DFT results

With DFT (PBE), we obtain for Ge3 Mo8 Si3 Ta1 V1 [C2] a density of states within about 0.4 eV of the Fermi level of 0.681 states/eV per atom and an energy of mixing from V2Mo8Ge3Si3 and Ta2Mo8Ge3Si3 in the C2 structure of -4.280 meV/atom. Calculations on a sheet of In8Se5S3 with HSE03 yield a computed band gap of 2.1 eV. With PW91, we obtain for the (100) surface of KAuCl4 [I4/mcm] (7.1 Å film) a computed smallest direct gap of 1.466 eV. With DFT (PBEsol), we obtain for a substitutional silicon impurity at the boron site (Si_B) (site 1 of 4) in Al1 B4 Ga1 N6 [Pm] (1 in 8) (remark: doubtful) a net spin moment of the cell of 0.440 μB and a largest spin moment on one atom of 0.032 μB. Calculations on K3 Sb1 [P63/mmc] with PET-OMat-S (machine-learned potential) yield a volume of 44 Å³/atom. In experiments on it, the volume is 42.02 Å³/atom (diffraction). Calculations on In1 O7 Si2 Y1 [C2] with DFT-LDA yield a computed band gap of 3.3 eV. Calculations on the (10-10) surface of PbCdSSe [P63mc] (7.1 Å film) with DFT (r2SCAN) yield a computed smallest direct gap of 1.990 eV. With PET-OMat-S (machine-learned potential), we obtain for ordered Hf0.5Zr0.5N [P-6m2] a volume of 12 Å³/atom. Calculations on V2WMoS8 [Pmm2] with PBE+D3(BJ) yield an energy of formation of -1.0 eV/atom. Calculations on the (11-20) face of Hg1 Se1 Te1 Zn1 [R3m] (8.6 Å film) with HSEsol yield an ionization energy of 5.9 eV. Calculations on Al3 As2 P1 [I-4m2] with DFT (PBEsol) yield an energy of formation of -0.5 eV/atom. With DFT (r2SCAN), we obtain for the (110) face of zinc-blende GaP (11.5 Å film) a computed smallest direct gap of 2.059 eV. Measurements on bulk GaP (F-43m) find a smallest direct gap of 2.88 eV (0 K, optical absorption). Calculations on Ga1 Se8 Ta4 [F-43m] with LAK (remark: doubtful) yield a density of states within about 0.4 eV of the Fermi level of 0.376 states/eV per atom. Calculations on RuB2-type OsB2 with MS2 yield a density of states within about 0.2 eV of the Fermi level of 0.194 states/eV per atom. With DFT (PBE), we obtain for the (110) face of Al1 Ga1 N3 Sc1 [I4mm] (4.3 Å film) a computed band gap of 1.3 eV. Calculations on C2 La2 Li6 S1 Se1 [Cm] with AM05 (remark: doubtful) yield a mean electron mass of 3.12 m_e.